Calculated properties

At the MACE-MPA-0 (machine-learned potential) level, ScGeSe2I (I-4m2) shows a volume per atom of 31.4 Å³/atom.
According to PBEsol, wurtzite InN (P63mc) (+3% biaxial strain in the (0001) plane) has a volume per atom of 15.9 Å³/atom. When unstrained InN (P63mc) is measured, the volume is 15.39 Å³/atom (diffraction).
At the PBE level, CaMgF4 (Cmc21) shows a volume per atom of 12.9 Å³/atom.
According to MACE-MPA-0 (machine-learned potential), tantalum(IV) oxide (I41/a, No. 88) has a volume per atom of 11.9 Å³/atom.
At the PBE+D3(BJ) level, GaB2P3 (Cmc21, No. 36) shows a volume per atom of 14.3 Å³/atom.
At the PET-OMat-S (machine-learned potential) level, W3Mo5N8 (Pmm2) (Pmm2 order with 56% unlike pairs) shows a volume per atom of 10.1 Å³/atom.
According to PBE, YIn2GaN4 (I4/mmm) has a volume per atom of 12.8 Å³/atom.
According to PBE+D4, InGaN2 (P-4m2) has a volume per atom of 13.4 Å³/atom.
At the PBEsol level, NdOBr (P4/nmm) (remark: not the ground state) shows a volume per atom of 19.6 Å³/atom. When it is measured, the volume is 20.49 Å³/atom (diffraction).
According to PBE, rock-salt SnTe (Fm-3m) (at 3 GPa) has a volume per atom of 30.6 Å³/atom. Experimentally, SnTe (Fm-3m) at ambient pressure has a volume of 31.11 Å³/atom (diffraction).
At the PBEsol level, Ti2CaBaO6 (Pm, No. 6) shows a volume per atom of 12.1 Å³/atom.
At the PBE level, In4As3Sb (Amm2, No. 38) (under biaxial strain of -4.5% in the (001) plane) shows a volume per atom of 29.7 Å³/atom.
According to r2SCAN, GaAuMg (P-62m, No. 189) (under biaxial strain of -2% in the (11-20) plane) has a volume per atom of 17.3 Å³/atom. In the lab, unstrained GaAuMg (P-62m) shows a volume of 17.62 Å³/atom (296 K, diffraction).
At the r2SCAN level, cubic antiperovskite PbCa3O shows a volume per atom of 22.9 Å³/atom. In experiments on PbCa3O (Pm-3m), the volume is 22.77 Å³/atom (diffraction).
At the PBEsol level, TiSi5C6 (P3m1) (+0.5% uniaxial strain along [11-20]) shows a volume per atom of 10.8 Å³/atom.
At the revPBE level, InAgPCl (P3m1, No. 156) shows a volume per atom of 28.6 Å³/atom.
According to PET-OMAD-S (machine-learned potential), Cs2GeBrI5 (I4mm, No. 107) has a volume per atom of 39.1 Å³/atom.
At the PBEsol level, NbZr2TiSi4 (Pmmm, No. 47) (under biaxial strain of -2.4% in the (001) plane) shows a volume per atom of 15.8 Å³/atom.
According to PET-OMAD-S+D3(BJ) (machine-learned potential), Nb2AsP (Pc, No. 7) has a volume per atom of 15.8 Å³/atom.
According to SevenNet-l3i5+D3(BJ) (machine-learned potential), vacancy-ordered double perovskite cesium hexaiodoplatinate(IV) (under biaxial strain of +2.4% in the (001) plane) has a volume per atom of 41.2 Å³/atom. In experiments on unstrained Cs2PtI6 (Fm-3m), the volume is 38.59 Å³/atom (diffraction).
At the PET-OMAD-S (machine-learned potential) level, Na2W3O9 (P-3m1) shows a volume per atom of 12.3 Å³/atom.
At the LDA level, NbGaRb8O8 (C2/m, No. 12) shows a volume per atom of 20.0 Å³/atom.
According to PBE, Al6GaAs6Sb (R3m, No. 160) has a volume per atom of 24.5 Å³/atom.
According to RPBE, strontium titanium oxide (Imma, No. 74) (-1% [100] uniaxial strain) has a volume per atom of 12.4 Å³/atom. Measurements on unstrained SrTiO3 (Pm-3m) find a volume of 11.91 Å³/atom (diffraction).
At the LDA level, Ge5C3 (P-43m, No. 215) shows a volume per atom of 13.7 Å³/atom.
According to PET-OMAD-S (machine-learned potential), Al2Ga3P5 (I-4m2, No. 119) has a volume per atom of 20.3 Å³/atom.
According to AM05, AlB2-type chromium diboride (at 16 GPa) (remark: doubtful) has a volume per atom of 7.0 Å³/atom. When CrB2 (P6/mmm) at ambient pressure is measured, the volume is 7.82 Å³/atom (diffraction).
According to MACE-MPA-0 (machine-learned potential), AuSbAsCl (R3m, No. 160) (remark: doubtful: it relaxed to a cell whose proportions differ from the given one's by over 8%) has a volume per atom of 29.7 Å³/atom.
At the rigid-ion Morse (force field) level, SnZrSr2O6 (I4/m, No. 87) shows a volume per atom of 13.7 Å³/atom.
According to MACE-MPA-0 (machine-learned potential), Fe2CaPAs (I4mm, No. 107) has a volume per atom of 15.4 Å³/atom.
According to LDA, V2NbHfO8 (P2/m, No. 10) (under biaxial strain of +3% in the (001) plane) has a volume per atom of 10.9 Å³/atom.
According to PBE, Ni2GeSi (Pmc21, No. 26) has a volume per atom of 13.0 Å³/atom.